compound	space group	case	functional	remark	result	observed
Co2IrTi3	P-3m1	-	MACE-MPA-0 (machine-learned potential)	-	E_form -0.6 eV per atom	-
PbIn2Cl2Br2	C2/m	-	rVV10	-	bulk modulus B 21 GPa	-
carbon monoxide	Pnma	-	DFT-LDA	doubtful	hole eff. mass (directional harmonic avg.) 5.253 mₑ	-
Sr2HFBr2	P-4m2	-	HSE06 hybrid DFT	-	calculated VBM–CBM gap 5.2 eV	-
PtCoFe	P63/mmc	P = 6 GPa	EAM (force field)	-	V/N 12 A^3/atom	-
Mn12Ge5	R32	-	DFT (PBEsol)	doubtful	E_form -0.1 eV per atom	-
Pb2STe	R3m	biaxially strained by +0.5% in the (0001) plane	r2SCAN meta-GGA	-	unit-cell edge length a 4.445 Å; c-axis lattice parameter 86.03 Å; density ρ 7.772 g/cc; mean nearest-neighbor separation 3.093 Å; distance from tellurium to the closest atom in its first coordination shell 3.233 Å; maximum distance from Te to its first-shell neighbors 3.241 Å	-
Ca2ZrPdO6	Fm-3m	-	HSE06 hybrid DFT	-	calculated min. direct gap 3.361 eV	-
Fe3Ni4Si	I4/mmm	-	optB86b-vdW	doubtful: it includes the strain energy of another functional's geometry	E_form -0.2 eV per atom	-
Pb2SrBa3O8	Amm2	-	HSE06 hybrid DFT	-	V/N 17 A^3/atom	-
GaMnMo4Se8	F-43m	under biaxial strain of -3% in the (111) plane, other dimensions fixed	PBEsol+DMFT	-	largest long-lived d-shell local moment in the paramagnetic state 3.009 μB; largest instantaneous d-shell magnetic moment 3.227 μB	-
ZnRhSr2	P21/m	-	r2SCAN meta-GGA	-	near-Fermi-level density of states (DOS, window half-width ≈ 0.2 eV) 0.416 states/eV per atom; total-energy difference E − E_R3m 34.33 meV atom⁻¹	-
Cd2SeTe	P4/nmm	+3% uniaxial strain along [100]	DFT-LDA	-	near-Fermi-level density of states (DOS, window half-width ≈ 0.2 eV) 0.420 states/eV per atom	-
Sn3TiS6Te2	P3m1	-	HSE06+D3(BJ)	doubtful: it includes the strain energy of another functional's geometry	E_form -0.6 eV per atom	-
Cd2SSe	Pmmn	-	r2SCAN+rVV10	doubtful: it includes the strain energy of another functional's geometry	E_form -0.7 eV per atom	-
cupric molybdate-III	-	-	DFT (PBEsol)	not the ground state	unit-cell edge length a 4.700 Å; b-axis length 4.844 Å; c-axis lattice parameter 5.870 Å; density ρ 5.630 g/cc; mean nearest-neighbor separation 1.834 Å	a = 4.737, b = 4.872, c = 5.864 Å (crystal structure determination, on the paper's own axes)